Calculated properties

crystal, symmetry, functional, remark, result, measured
Ca2FeSbO6, #11, r2SCAN, -, maximum local magnetic moment 3.85 μB; net magnetization 0.00 T; min(E_non-FM) − E_FM -134 meV per magnetic atom, -
Dy2Fe15Co2C, #12, r2SCAN, 4f moments left out, maximum local magnetic moment 2.88 μB; net magnetization 1.84 T; absolute spin polarisation at the Fermi level 34 %; min(E_non-FM) − E_FM 82 meV per magnetic atom, -
MnFeAl4, #123, r2SCAN, -, maximum local magnetic moment 2.89 μB; net magnetization 0.00 T; absolute spin polarisation at the Fermi level 0.00 %; min(E_non-FM) − E_FM -14 meV per magnetic atom, -
ZrTi2, #191, r2SCAN, -, maximum local magnetic moment 0.77 μB; net magnetization 0.00 T; absolute spin polarisation at the Fermi level 0.00 %; min(E_non-FM) − E_FM -16 meV per magnetic atom, -
Mn3Ga4, #12, r2SCAN, the magnetic order is undecided, maximum local magnetic moment 3.47 μB; net magnetization 0.00 T; absolute spin polarisation at the Fermi level 0.00 %, -
RaCu2O3, #65, r²SCAN+U, -, maximum local magnetic moment 0.57 μB; net magnetization 0.00 T; min(E_non-FM) − E_FM -162 meV per magnetic atom, -
Y6In2O, #225, r2SCAN, the magnetic order is undecided, maximum local magnetic moment 0.18 μB; net magnetization 0.18 T; absolute spin polarisation at the Fermi level 62 %; min(E_non-FM) − E_FM 1 meV per magnetic atom, -
Heusler Co2NbAl, #225, r2SCAN, -, maximum local magnetic moment 1.20 μB; net magnetization 0.45 T; absolute spin polarisation at the Fermi level 100 %; min(E_non-FM) − E_FM 124 meV per magnetic atom, "ordered moment = 0.67 μB (for Co), saturation moment per atom = 0.3375 μB"
Ti5NbC3, #12, r²SCAN+rVV10, the magnetic order is undecided, maximum local magnetic moment 0.07 μB; net magnetization 0.04 T; absolute spin polarisation at the Fermi level 23 %; min(E_non-FM) − E_FM 3 meV per magnetic atom, -
La2Fe2S5, #36, r2SCAN, -, maximum local magnetic moment 3.39 μB; net magnetization 0.00 T; min(E_non-FM) − E_FM -13 meV per magnetic atom, -
CaVP2O7, #2, r²SCAN+U, -, maximum local magnetic moment 2.31 μB; net magnetization 0.00 T; min(E_non-FM) − E_FM -7 meV per magnetic atom, -
Ag2CrO2, P-3m1, r2SCAN, -, maximum local magnetic moment 2.30 μB; net magnetization 0.49 T; absolute spin polarisation at the Fermi level 84 %; min(E_non-FM) − E_FM 6 meV per magnetic atom, -
V12O29, #12, r²SCAN+U, the magnetic order is undecided, maximum local magnetic moment 0.40 μB; net magnetization 0.05 T; absolute spin polarisation at the Fermi level 99 %; min(E_non-FM) − E_FM 0.0 meV per magnetic atom, -
chromium monoboride (CrB), #63, r2SCAN, -, maximum local magnetic moment 0.60 μB; net magnetization 0.00 T; absolute spin polarisation at the Fermi level 0.00 %; min(E_non-FM) − E_FM -8 meV per magnetic atom, -
Fe3Ni13, #123, r2SCAN, -, maximum local magnetic moment 3.18 μB; net magnetization 1.25 T; absolute spin polarisation at the Fermi level 63 %; min(E_non-FM) − E_FM 17 meV per magnetic atom, -
La2YCo, #62, r2SCAN, the magnetic order is undecided, maximum local magnetic moment 0.77 μB; net magnetization 0.00 T; absolute spin polarisation at the Fermi level 0.00 %; min(E_non-FM) − E_FM -3 meV per magnetic atom, -
LaMnFeGe2, #119, r2SCAN, -, maximum local magnetic moment 3.55 μB; net magnetization 0.00 T; absolute spin polarisation at the Fermi level 0.00 %; min(E_non-FM) − E_FM -60 meV per magnetic atom, -
Fe2Pd, #227, r2SCAN, -, maximum local magnetic moment 2.91 μB; net magnetization 1.78 T; absolute spin polarisation at the Fermi level 52 %; min(E_non-FM) − E_FM 183 meV per magnetic atom, -
CoNiSi, #62, r2SCAN, the magnetic order is undecided, maximum local magnetic moment 1.16 μB; net magnetization 0.46 T; absolute spin polarisation at the Fermi level 1 %; min(E_non-FM) − E_FM 0.0 meV per magnetic atom, -
inverse spinel nickel aluminate, #74, r²SCAN+U, -, maximum local magnetic moment 1.67 μB; net magnetization 0.00 T; min(E_non-FM) − E_FM -7 meV per magnetic atom, -
Th2C, Fd-3m, r2SCAN, the magnetic order is undecided, maximum local magnetic moment 0.06 μB; net magnetization 0.09 T; absolute spin polarisation at the Fermi level 21 %, -
Mn2Pd4GaSb, #123, r2SCAN, -, maximum local magnetic moment 4.24 μB; net magnetization 0.80 T; absolute spin polarisation at the Fermi level 7 %; min(E_non-FM) − E_FM 8 meV per magnetic atom, -
Sc5Ge2Se2, #64, r2SCAN, -, maximum local magnetic moment 0.34 μB; net magnetization 0.16 T; absolute spin polarisation at the Fermi level 24 %; min(E_non-FM) − E_FM 6 meV per magnetic atom, -
Sc5MoN6, #12, r2SCAN, -, maximum local magnetic moment 1.17 μB; net magnetization 0.00 T; absolute spin polarisation at the Fermi level 0.00 %; min(E_non-FM) − E_FM -69 meV per magnetic atom, -